Simulation summary

We ran PBEsol on a (110)-oriented surface of Mg$_2$PtAg intermetallic [P4/mmm, #123] (6.6 Å film) and found that its work function is 4.1 eV.
We ran PBEsol on BaPb$_3$S$_4$O$_{12}$ [Pm, #6] and found that its calculated band gap is 3.7 eV.
We ran HSE06@PBE on ZrSi$_3$O$_8$ [Cmmm, #65] and found that its calculated band gap is 5.1 eV.
When Na3Sb (P63/mmc) is measured, the band gap is 1.1 eV (α). When hexagonal Na3Sb [P63/mmc] is calculated with PBE+D3, the calculated width of the largest electronic gap close to E$_F$ is 0.426 eV and the calculated HOMO-LUMO energy gap ΔE$_{HL}$ is 0.426 eV.
We ran LDA on rutile-type iridium oxide and found that its density of states N(E) averaged over approximately E$_F$ ± 0.4 eV is 0.470 states/eV per atom.
When Pd$_2$SiGe [Pmc2$_1$, #26] is calculated with PBEsol, the mean nearest-neighbour (NN) distance of germanium for a coordination number of 8 is 2.618 Å.
We ran PW91 on the (11-20) surface of TiS [P-6m2] (8.0 Å film) (remark: doubtful: it includes the strain energy of another functional's geometry) and found that its surface energy is 1.7 J m⁻².
When a neutral O vacancy (site 1 of 2) in orthorhombic perovskite barium titanate (under -2.4% of biaxial strain in the (001) plane, 30-atom cell) is calculated with PBEsol, the mean outward relaxation of the nearest neighbours around the defect is 0.162 Å and the maximum host-atom displacement is 0.268 Å.
When a (010)-oriented surface of titanium monosilicide (TiSi) [Cmmm, #65] (18.8 Å film) is calculated with AM05 (remark: doubtful: it includes the strain energy of another functional's geometry), the surface energy is 1.4 J m⁻².
When a Ta-for-Mo substitution (site 3 of 4) in Mo$_4$Se$_3$Te$_5$ [Pm, #6] (1 in 8) is calculated with rVV10, the a-axis length is 6.305 Å, the b is 3.470 Å, the c-axis length is 13.64 Å, the average of the 8 shortest interatomic distances from the doping site is 2.837 Å and the atomic volume change ΔΩ/Ω$_0$ is 0.333 %.
We ran r2SCAN on a neutral Al vacancy in Ga$_3$AlAs$_3$Sb [Pm, #6] (32-atom cell, from the pure elements) (remark: doubtful: it includes the strain energy of another functional's geometry) and found that its energy of formation is 3.3 eV.
We ran HSEsol on a nanosheet of GeBiSbTe4 [R3m, #160] (1 layer) (remark: doubtful) and found that its EA is 4.2 eV.
We ran PBEsol on the (110) surface of chalcopyrite AgInS2 [I-42d] (6.2 Å film) and found that its surface energy is 0.4 J m⁻².
As measured, PbTiO3 (P4mm) has a volume of 12.67 Å³/atom (158 K, diffraction). We ran r2SCAN+rVV10 on tetragonal perovskite lead titanate (remark: doubtful: it relaxed to a cell whose proportions differ from the given one's by over 8%) and found that its atomic volume is 13 A^3/atom.
We ran revPBE on TiGe$_2$O$_6$ [C2, #5] and found that its calculated direct gap E$_g$,dir is 4.181 eV.
We ran SevenNet-0 (machine-learned potential) on Mg substituting for Ga in GaAlP2 [P-4m2] (1 in 8) and found that its ΔE$_{sub}$ is 0.1 eV.
Experiment gives undoped Si3N4 (amorphous) a band gap of 5.0 eV (298 K). We ran PBEsol on a neutral N vacancy (site 2 of 2) in beta-silicon nitride [P6$_3$/m, #176] (28-atom cell) (remark: doubtful) and found that its calculated width of the largest electronic gap close to E$_F$ is 1.211 eV.
We ran PBEsol on the (11-20) surface of HfZrN2 [P-6m2] (4.7 Å film) and found that its density of states N(E) averaged over approximately E$_F$ ± 0.2 eV is 0.649 states/eV per atom.
When the (010) In$_3$Al$_2$PAs$_4$ surface [Cm, #8] (4.2 Å film) is calculated with HSE03, the E$_{vac}$ − E$_{VBM}$ is 5.7 eV.
We ran PBE0@PBE on Ag substituting for Cd in H2CdO2 [P-3m1] (under +1% of biaxial strain in the (0001) plane (on the ordered crystal's own axes), 1 in 6) and found that its calculated HOMO-LUMO energy gap ΔE$_{HL}$ is 2.660 eV, its total magnetization of the cell is 1 Bohr magnetons and its largest on-site spin moment is 0.447 Bohr magnetons.
We ran PBEsol on the (100) Na$_5$Cl$_3$Br$_2$ surface [C2/m, #12] (18.2 Å film) and found that its average nearest-neighbor distance is 2.783 Å, its film thickness (nucleus to nucleus) is 17.57 Å and its shortest interatomic distance d$_{min}$ is 2.663 Å.
When indium disilicate (In$_2$Si$_2$O$_7$) [C2/m, #12] is calculated with r2SCAN (remark: doubtful: it includes the strain energy of another functional's geometry), the formation energy from the elements is -2.5 eV atom⁻¹.
When a neutral H interstitial in wolframite-type indium tantalate (24-atom cell) is calculated with PBEsol, the calculated width of the largest electronic gap close to E$_F$ is 3.467 eV and the calculated HOMO-LUMO energy gap ΔE$_{HL}$ is 0.000 eV.
We ran r2SCAN on a (100)-oriented surface of sodium tellurite (Na$_2$TeO$_3$) [Pma2, #28] (15.9 Å film) and found that its calculated band gap is 2.9 eV.